First-principles data

monoclinic NaOH (P21/m), neutral F interstitial, 24-atom cell, from the pure elements
functional: DFT (PBEsol)
E$_f$: -1.63 eV

InAlAsSb (R3m, No. 160), (11$\bar{2}$0) facet, 4.3-Å-thick slab
functional: revPBE+D3
valence band maximum below the vacuum level: 4.95 eV

MgSn5O6 (Pmm2)
functional: HSEsol
calculated electronic band gap: 0.45 eV

KMgSb (P4/nmm, No. 129), (100) facet, 9.7-Å-thick slab
functional: DFT (PBE)
E$_{surf}$: 0.41 J m⁻²

B1 InN, (001) facet, 16.3-Å-thick slab
functional: DFT (PBEsol)
E$_{surf}$: 0.93 J m⁻²

wurtzite SiC, neutral C interstitial, 36 atoms/cell
functional: DFT (PBEsol)
maximum atomic displacement in the host lattice: 0.633 Å

RbInBr4 (P21/c), (010) surface, 10.8 Å film
functional: DFT (PBEsol)
average nearest-neighbor distance: 2.688 Å
film thickness (nucleus to nucleus): 11.85 Å
min. internuclear distance: 2.463 Å

In$_2$TeSe (R3m, No. 160)
functional: PBE+D3(BJ)
min. optical phonon freq. at Γ (imag. as negative): 35.80 cm^-1

tetradymite-type Bi$_2$Se$_2$Te, ultrathin sheet, 1 layer thick
functional: r2SCAN+D3(BJ)
conduction band minimum below the vacuum level: 4.62 eV

Cs$_2$PdC$_2$ (P$\bar{3}$m1, No. 164)
functional: HSE06@PBE
calculated smallest valence-to-conduction band gap at the same k-point: 2.743 eV

Al2CS (R3m), (11-20) surface, 6.8 Å film
functional: DFT (PBEsol)
conduction band minimum below the vacuum level: 4.09 eV

α-quartz SiO$_2$
functional: MACE-MPA-0 (machine-learned potential)
V/N: 13.4 A^3/atom
experimental value: volume 12.55 Å³/atom (diffraction)

RhCo$_2$ (Immm, No. 71), (010) facet, 9.0-Å-thick slab
functional: DFT (PBE)
vacuum work function: 4.66 eV

SnBi (I$\bar{4}$m2, No. 119), (100) facet, 9.3-Å-thick slab
functional: DFT (PBE)
average DOS within approximately ±0.2 eV of the Fermi level: 0.512 states/eV per atom

RbF, (001) film, about 11 Å thick
functional: HSE06 hybrid DFT
valence band maximum below the vacuum level: 7.17 eV

W$_2$Ni$_3$Si Laves phase, neutral Si on the Ni site, supercell size: 36 atoms, reference: pure elements
functional: MACE-MPA-0 (machine-learned potential)
E$_f$: -0.66 eV

Bi2Sb4Se6Te3, S substituting for Se (next to 3 Sb) in a sheet, 1 in 12
functional: DFT (PBE)
unit-cell parameter a: 4.182 Å
lattice constant b: 11.07 Å
out-of-plane distance between the outermost atoms: 7.292 Å
average of the 3 shortest interatomic distances from the doping site: 2.693 Å
per-atom area change ΔA/A$_0$: -0.364 %

L12 Ni$_3$Mn (Pm$\bar{3}$m, No. 221), (111) facet, 8.1-Å-thick slab
functional: DFT (PBE)
average DOS within approximately ±0.2 eV of the Fermi level: 1.124 states/eV per atom
spin polarization around the Fermi energy: -17.47 %
maximum site-projected spin moment: 3.534 μ_B

Al$_2$SeS (Pmn2$_1$, No. 31), neutral Al vacancy defect (next to 1 Al and 3 S), supercell size: 32 atoms, reference: pure elements
functional: TPSS
remark: doubtful: it includes the strain energy of another functional's geometry
E$_f$: 3.06 eV

Na2Bi2S3Te (Cm), (010) surface, 6.3 Å film
functional: PET-MAD-S 1.6 (machine-learned potential)
E$_{surf}$: 0.57 J m⁻²

PbSnSSe (P3m1, No. 156), P atom occupying a Se lattice site, 1/9 substitution
functional: DFT-LDA
remark: doubtful: it includes the strain energy of another functional's geometry
substitution energy: 1.07 eV

GaS (P6$_3$mc, No. 186)
functional: optB88-vdW
calculated smallest valence-to-conduction band gap at the same k-point: 1.551 eV
experimental value: GaS (hexagonal, P63/mmc): smallest direct gap 3.05 eV

EuZn2P2 (P-3m1)
functional: DFT (PBEsol)
maximum site-projected spin moment: 6.678 μ_B

HfZrO4 (I-4m2), (100) surface, 8.0 Å film
functional: optB88-vdW
remark: doubtful: it includes the strain energy of another functional's geometry
E$_{surf}$: 1.19 J m⁻²